DFT results

With DFT (r2SCAN), we obtain for barium calcium tungstate [Fm-3m] a theoretical minimum direct band gap of 3.32 eV and a theoretical fundamental gap including spin–orbit effects of 3.25 eV. In the lab, Ba2CaWO6 (I4/m) shows an optical gap of 3.6 eV (at room temperature, from the onset of optical absorption) and a band gap of 3.6 eV (powder, diffuse reflectance).
Calculations on CoMnO8P2 [P2_1/m] with r2SCAN+U yield a theoretical minimum direct band gap of 0.99 eV.